## CdAl₂SeTe₃ (P1), +3% uniaxial strain parallel to [010]
PBEsol results
lowest optical phonon at the zone centre (negative if imaginary): 50.91 cm⁻¹
mean electronic relative permittivity: 7.939
long-wavelength refractive index (mean over directions): 2.817

## Ba-Pd-Ga compound BaPdGa₃ (I4mm)
PBEsol results
lowest optical phonon at the zone centre (negative if imaginary): 74.53 cm⁻¹
resistivity from phonons at 300 K (in the basal plane): 20.36 μΩ cm
resistivity from phonons at 300 K (along c): 33.36 μΩ cm
electron-phonon coupling constant λ: 0.535
electrons' mean free path at 300 K: 6.212 nm

## La-Ag-Al compound LaAg₂Al₂ (I4/mmm), +3% axial strain along [110] at fixed cross-section
MACE-MPA-0 (machine-learned potential) results
lowest optical phonon at the zone centre (negative if imaginary): 54.21 cm⁻¹

## MgCdZn4Te6 (P3m1)
PBEsol results
lowest optical phonon at the zone centre (negative if imaginary): 20.70 cm⁻¹

## ordered Cs₀.₂₅Rb₀.₇₅Br₂ (Cm)
r2SCAN results
lowest optical phonon at the zone centre (negative if imaginary): 15.81 cm⁻¹
mean electronic relative permittivity: 3.473
long-wavelength refractive index (mean over directions): 1.863

## magnesium indium oxide (MgIn₃O) (Pm3̄m)
PBEsol results
lowest optical phonon at the zone centre (negative if imaginary): -104.1 cm⁻¹

## Hf2V3Co (R-3m), -1% uniaxial strain along [11-20]
SevenNet-0 (machine-learned potential) results
lowest optical phonon at the zone centre (negative if imaginary): 49.43 cm⁻¹

## cesium potassium indium chloride (CsK₂InCl₆) (R3)
PET-OMat-S (machine-learned potential) results
lowest optical phonon at the zone centre (negative if imaginary): 35.75 cm⁻¹

## tetragonal rutile tin(IV) oxide, -2.4% equibiaxial strain in (100)
HSE06 results
lowest optical phonon at the zone centre (negative if imaginary): 127.1 cm⁻¹

## Ti-Mo-Ni compound Ti₂MoNi (P4/mmm)
r2SCAN results
lowest optical phonon at the zone centre (negative if imaginary): 110.2 cm⁻¹

## Sr-Mg-Sc compound SrMg₄Sc (F4̄3m), +0.8% uniaxial strain parallel to [110]
r2SCAN results
lowest optical phonon at the zone centre (negative if imaginary): 116.7 cm⁻¹

## lanthanum yttrium oxide (La₃YO) (Pm3̄m)
MACE-MPA-0 (machine-learned potential) results
lowest optical phonon at the zone centre (negative if imaginary): 56.82 cm⁻¹

## LiY₂AuO₂Te₂ (P4̄m2), +1.6% uniaxial strain parallel to [100]
PBEsol results
lowest optical phonon at the zone centre (negative if imaginary): 36.41 cm⁻¹

## NbMo₂C₂N (Amm2)
PET-OMat-S (machine-learned potential) results
lowest optical phonon at the zone centre (negative if imaginary): 239.0 cm⁻¹

## indium aluminum phosphide (In₃Al₄P₇) (R3m), +1.2% uniaxial strain parallel to [11̄00]
PBEsol results
lowest optical phonon at the zone centre (negative if imaginary): 36.53 cm⁻¹
mean electronic relative permittivity: 9.335
long-wavelength refractive index (mean over directions): 3.055

## pyrite-type plumbic oxide
PBEsol results
lowest optical phonon at the zone centre (negative if imaginary): -34.77 cm⁻¹

## ZrAuCu4 (F-43m)
PBEsol results
lowest optical phonon at the zone centre (negative if imaginary): 108.1 cm⁻¹

## europium manganese arsenide (EuMn₂As₂) (P3̄m1)
PET-OMat-S (machine-learned potential) results
remark: not the ground state
lowest optical phonon at the zone centre (negative if imaginary): 109.4 cm⁻¹

## cadmium zinc selenide (Cd₂ZnSe₃) (Cmc2₁)
r2SCAN results
lowest optical phonon at the zone centre (negative if imaginary): 30.72 cm⁻¹
mean lattice thermal conductivity at 300 K: 4.433 W/(m K)
mean lattice thermal conductivity at 300 K with a single isotope of each element: 4.503 W/(m K)
experimental value: Cd2ZnSe3 (alloy, P63mc): thermal conductivity = 2.449 W/(m K) (295 K, photopyroelectric diffusivity and effusivity)

## scandium bismuth oxide (ScBiO₃) (Cc), -1.5% equibiaxial strain in (100)
r2SCAN results
lowest optical phonon at the zone centre (negative if imaginary): 45.40 cm⁻¹
mean electronic relative permittivity: 5.360
long-wavelength refractive index (mean over directions): 2.315

## magnesium lanthanum vanadium oxide (MgLa₂VO₆) (R3̄)
PBEsol results
lowest optical phonon at the zone centre (negative if imaginary): 14.29 cm⁻¹

## Li2PbCl4 (C2/m)
PBEsol results
lowest optical phonon at the zone centre (negative if imaginary): 35.40 cm⁻¹
mean electronic relative permittivity: 3.254
long-wavelength refractive index (mean over directions): 1.804

## Ta2Co (I4/mcm)
EAM (force field) results
lowest optical phonon at the zone centre (negative if imaginary): 68.21 cm⁻¹

## Rh-Ga compound Rh₇Ga (Fm3̄m), at the lattice parameters of Co₇Ga
HSE06 results
lowest optical phonon at the zone centre (negative if imaginary): 156.4 cm⁻¹